Simulation summary

GeZr2TiO8 (#82)
functional: WC
mean electron effective mass: 2.20 m_e

TaAlPb2O6 (#123)
functional: PBEsol
remark: doubtful: it includes the strain energy of another functional's geometry
formation energy: -2.37 eV/atom

SrMnO3 (strontium manganite) (#221)
functional: PBEsol
remark: not the ground state; doubtful
density of states within about 0.2 eV of the Fermi level: 0.280 states/eV per atom
spin polarisation near the Fermi level: 97.22 %

Ta2PdS4Se2, sheet
functional: PBE
lattice constant a: 3.311 Å
lattice constant b: 18.68 Å
mean distance to the nearest neighbour: 2.453 Å
height between the outermost atoms: 3.651 Å
shortest distance from Ta to its first shell of neighbours: 2.488 Å
longest distance from Ta to its first shell of neighbours: 2.762 Å

Sc2InGaO6 (Cm)
functional: HSEsol
calculated band gap: 4.41 eV

Nb2GaScO8 (#21)
functional: r2SCAN
remark: doubtful
hole mass (harmonic mean over directions): 5.844 m_e

Co4NiSi10 (Immm)
functional: r2SCAN
lattice constant a: 3.761 Å
lattice constant b: 5.316 Å
lattice constant c: 18.83 Å
density: 5.075 g/cm³
mean distance to the nearest neighbour: 2.290 Å
shortest distance from Si to its first shell of neighbours: 2.281 Å

AgCuKI3 (#25)
functional: PBE+D3
volume: 34.3 Å³/atom

TlAlF4 (I4/mcm), +1.5% biaxial strain in the (110) plane, other dimensions held
functional: PW91
mean electron effective mass: 0.54 m_e

tetragonal ruthenium sesquisilicide (#116), ε = -4.5% along [001], all other strain components zero
functional: PBEsol
uniaxial stress, positive in tension: -18.49 GPa

In8SeSTe6 (#35), P = 3 GPa
functional: PBE
calculated band gap: 0.00 eV

AlIn3P4 (#38), ε = +2% along [010], all other strain components zero
functional: HSE06@PBE
calculated band gap: 1.45 eV
lab value: AlIn3P4 (alloy, P63mc): band gap 2.05 eV (nanostructure, 300 K, cathodoluminescence)

SbNbF8 (C2/m)
functional: PBE+D3(BJ)
density of states within about 0.2 eV of the Fermi level: 0.256 states/eV per atom

ZrTi3O8 (Cm), +1.5% biaxial strain in the (010) plane
functional: SevenNet-0+D3(BJ) (machine-learned potential)
energy relative to the unstrained cell: 4.188 meV/atom
mean in-plane stress, positive in tension: 3.478 GPa

ZnMgSe2 (#160), ε_[0001] = +1.5%, uniaxial
functional: PBEsol
calculated band gap: 1.52 eV

GeSe (germanium monoselenide), sheet
functional: PET-OMat-S (machine-learned potential)
mean in-plane Young's modulus of the sheet: 25.22 N/m

SnC2O6 (#21)
functional: SCAN
mean electron effective mass: 0.60 m_e

PbHfO2S (P4/mmm)
functional: PET-OMAD-S (machine-learned potential)
volume: 17.0 Å³/atom

Pd (palladium)
functional: MEAM (force field)
bulk modulus: 196 GPa
lab value: bulk modulus 180.8 GPa (300 K)

MoSeTe, sheet
functional: r2SCAN
hole mass (harmonic mean over directions): 0.747 m_e
mean in-plane Young's modulus of the sheet: 95.46 N/m

Cs2HgO2 (I4/mmm), +1% biaxial strain in the (001) plane
functional: PBEsol
volume: 28.8 Å³/atom
lab value: unstrained Cs2HgO2 (I4/mmm): volume 27.46 Å³/atom (diffraction)

In4Ag3Sb (#6), sheared by +2.25% between the [100] and [010] axes
functional: r2SCAN
calculated band gap: 0.00 eV

WS3 (Pm-3m), +1.2% biaxial strain in the (111) plane
functional: PET-OMAD-S (machine-learned potential)
lowest optical phonon at the zone centre (negative if imaginary): 32.18 cm⁻¹

Hf3ZrS3Se5 (P3m1)
functional: PBE+D3(BJ)
volume: 23.2 Å³/atom

Heusler Ni2MnGe, P = 10 GPa
functional: PBE
lattice constant a: 5.702 Å
density: 8.775 g/cm³
mean distance to the nearest neighbour: 2.469 Å
shortest distance from Ge to its first shell of neighbours: 2.469 Å
longest distance from Ge to its first shell of neighbours: 2.469 Å
change in volume: -5.323 %
lab value: Ni2MnGe (L2_1 Heusler, cubic, Fm-3m) at ambient pressure: a = 5.822 Å (300 K, x-ray diffraction)

orthorhombic platinum monogermanide
functional: PBE
density of states within about 0.2 eV of the Fermi level: 0.247 states/eV per atom

Fe3CoNi8 (P2/m)
functional: r2SCAN
net magnetic moment: 1.36 μB/atom

ZrSi4GeN8 (I-4)
functional: PBE
volume: 11.0 Å³/atom

TiTaRuCo (Pmmm), on the lattice of TiTaRuAl
functional: LDA
net magnetic moment: 0.32 μB/atom

ScInYGaN4 (P2/m), +1.6% uniaxial strain along [100], other dimensions held
functional: GLLB-SC
hole mass (harmonic mean over directions): 0.630 m_e

CrAl2B2 (Imm2)
functional: PET-OMat-S (machine-learned potential)
formation energy: 0.09 eV/atom

tausonite (strontium titanium oxide), ε_[001] = +1%, uniaxial
functional: GW (G0W0@PBEsol)
calculated band gap: 3.23 eV
lab value: unstrained SrTiO3 (perovskite, Pm-3m): band gap 3.25 eV (indirect)